non-SCC DFTB (tight binding) run on pyrite-type silica (Pa-3, #205) finished: atomic volume = 7.0 Å3/atom; vs measured: SiO2 (P3121): volume = 12.58 Å³/atom (diffraction)
vdW-DF3-opt2 run on monoclinic Al3GaO4 (C2, #5), biaxially strained by +2% in the (001) plane, cell otherwise fixed finished: calculated VBM–CBM gap = 2.40 eV
r2SCAN meta-GGA run on monoclinic TiMo4Al (C2/m, #12), +1.5% uniaxial deformation along [001] finished: lattice parameter a = 9.786 Å, lattice parameter b = 3.163 Å, unit-cell edge length c = 6.412 Å, density ρ = 8.073 g/cm³, mean nearest-neighbour (NN) spacing = 2.658 Å, minimum first-shell distance around Mo = 2.616 Å
r2SCANh run on rhombohedral silver metavanadate (R-3, #148) finished: calculated VBM–CBM gap = 2.55 eV